* La2PtRhP2 (P-6m2): SevenNet-l3i5 (machine-learned potential) (remark: without LO-TO splitting) ω$_{max}$(Γ) 263 cm⁻¹
* Mg$_{2}$STe$_{3}$Zn$_{2}$ (#25), +3% strain applied along the [100] axis: r2SCAN+D4 (remark: without LO-TO splitting) ω$_{max}$(Γ) 345 cm⁻¹
* Tl2SrSnTe4 (I-42m): DFT (PBEsol) (remark: without LO-TO splitting) ω$_{max}$(Γ) 165 cm⁻¹
* Cd$_{2}$HgMgTe$_{4}$ (#111): MACE-MPA-0 (machine-learned potential) (remark: without LO-TO splitting) ω$_{max}$(Γ) 216 cm⁻¹
* AsNbSi$_{3}$Ta (#8), keeping the TaNbAsP$_{3}$ lattice: DFT (PBEsol) (remark: without LO-TO splitting) ω$_{max}$(Γ) 407 cm⁻¹
* BiNbOs (#216): HSE06 hybrid DFT (remark: without LO-TO splitting) ω$_{max}$(Γ) 184 cm⁻¹
* BiSBr (P21/m), -1.6% biaxial strain in the (100) plane: HSE06+D3 (remark: without LO-TO splitting) ω$_{max}$(Γ) 272 cm⁻¹ [experiment: unstrained BiSBr (Pnma): highest zone-centre phonon 286.7 cm⁻¹ (Raman spectroscopy)]
* B$_{3}$CNb$_{2}$Zr$_{4}$ (#5): PET-OMAD-S (machine-learned potential) (remark: without LO-TO splitting) ω$_{max}$(Γ) 606 cm⁻¹
* CaGeRu$_{2}$Si (#107): HSE06 hybrid DFT (remark: without LO-TO splitting) ω$_{max}$(Γ) 401 cm⁻¹
* CaGaRhSr (#160): SevenNet-l3i5 (machine-learned potential) (remark: without LO-TO splitting) ω$_{max}$(Γ) 223 cm⁻¹
* AlCaPt$_{3}$Zn (#10): PET-OMat-S (machine-learned potential) (remark: without LO-TO splitting) ω$_{max}$(Γ) 324 cm⁻¹
* CMo$_{2}$Si (#44): PET-MAD-S 1.6 (machine-learned potential) (remark: without LO-TO splitting) ω$_{max}$(Γ) 580 cm⁻¹
* orthorhombic CaCl2 (Pnnm): PET-OMAD-S (machine-learned potential) (remark: without LO-TO splitting) ω$_{max}$(Γ) 248 cm⁻¹
* BeSTe$_{3}$Zn$_{3}$ (#160): r2SCAN meta-GGA (remark: without LO-TO splitting) ω$_{max}$(Γ) 424 cm⁻¹
* AuBaIn (#187): DFT-LDA (remark: without LO-TO splitting) ω$_{max}$(Γ) 146 cm⁻¹
* LuInW2O8 (P-3m1): PET-OMat-S (machine-learned potential) (remark: without LO-TO splitting) ω$_{max}$(Γ) 951 cm⁻¹